{"compound": "NiMoAl10", "space_group": "P312", "system": "biaxially strained by -1% in the (0001) plane", "method": "DFT-PBE", "theoretical VBM–CBM gap [eV]": 0.00}
{"compound": "TiGeSi2N4O2", "space_group": "P1", "system": "under uniaxial strain of -1% in the [010] direction", "method": "DFT-PBEsol", "energy relative to the unstrained structure [meV per atom]": 0.699, "σ (uniaxial, tension positive) [GPa]": -1.370}
{"compound": "WMoO6", "space_group": "P4/nmm", "system": "biaxially strained by +1% in the (001) plane", "method": "DFT (r2SCAN)", "mean in-plane stress (negative in compression) [GPa]": 4.353}
{"compound": "CaMg2Bi2", "space_group": "P-3m1", "method": "PET-OMAD-S (machine-learned potential)", "ΔHf [eV/atom]": -0.58}
{"compound": "NiFe", "space_group": "Fmmm", "system": "uniaxial strain ∥ [100]: +2%, transverse dimensions constant", "method": "SevenNet-0 (machine-learned potential)", "energy relative to the unstrained structure [meV per atom]": 3.164, "σ (uniaxial, tension positive) [GPa]": 4.427}
{"compound": "AsMn2SbO6", "space_group": "R3m", "system": "-3% biaxial strain in the (0001) plane", "method": "DFT-PBE", "unit cell dimension a [Å]": 5.424, "length of lattice vector c [Å]": 14.97, "crystal density [g/cc]": 5.260, "average nearest-neighbor distance [Å]": 1.909, "distance from arsenic to the closest atom in its first coordination shell [Å]": 1.863, "first-shell As bond distance (max.) [Å]": 1.863}
{"compound": "LaYTi2O6", "space_group": "Pm", "method": "SCAN", "theoretical VBM–CBM gap [eV]": 0.00}
{"compound": "ZrPCl", "space_group": "P3m1", "system": "biaxially strained by +1.6% in the (0001) plane", "method": "GLLB-SC", "theoretical VBM–CBM gap [eV]": 3.05}
{"compound": "rutile germanium oxide", "space_group": "P42/mnm", "system": "[100], [001] shear strain component = +6.75%", "experimental value": "unstrained GeO2 (rutile-type, P42/mnm): highest zone-centre phonon = 873 cm⁻¹ (300 K, micro-Raman spectroscopy)", "method": "DFT-PBEsol", "remark": "without LO-TO splitting", "maximum zone-center phonon frequency (no LO-TO splitting) [1/cm]": 823}
{"compound": "Sn3Zn2O5", "space_group": "I4/mmm", "method": "MACE-MPA-0 (machine-learned potential)", "ΔHf [eV/atom]": -1.17}
{"compound": "MnCoPt4Al2", "space_group": "R-3m", "method": "PET-OMat-S (machine-learned potential)", "single-crystal elastic constant C11 [GPa]": 233.4, "single-crystal elastic constant C12 [GPa]": 171.4, "single-crystal elastic constant C13 [GPa]": 125.1, "single-crystal elastic constant C33 [GPa]": 264.7, "single-crystal elastic constant C44 [GPa]": -15.94}
{"compound": "WRe", "space_group": "Cmmm", "system": "biaxially strained by +1% in the (100) plane", "method": "DFT-PBEsol", "lowest zone-center optical phonon frequency (negative if imaginary) [1/cm]": 90.05}